First-principles data

r2SCAN+rVV10 gives CdAu2O4 [I41/a] a bulk modulus of 133 GPa. hybrid DFT (HSE06) gives MgHg3Te4 [P-43m] a calculated band gap of 0.8 eV. In experiments on Si3N4 (P63/m), the formation enthalpy is -1.226 eV/atom (powder, 298.15 K, fluorine combustion calorimetry). r2SCAN+rVV10 predicts that beta-Si3N4 [P63/m] has a formation energy of -1.3 eV per atom. r2SCAN+rVV10 predicts that Ti2Ga3N [P-3m1] has a density of 6.27 g/cm³, an energy above competing phases of 96 meV/atom, a cohesive energy of 4.81 eV/atom and a states at Fermi level of 0.30 per eV per atom.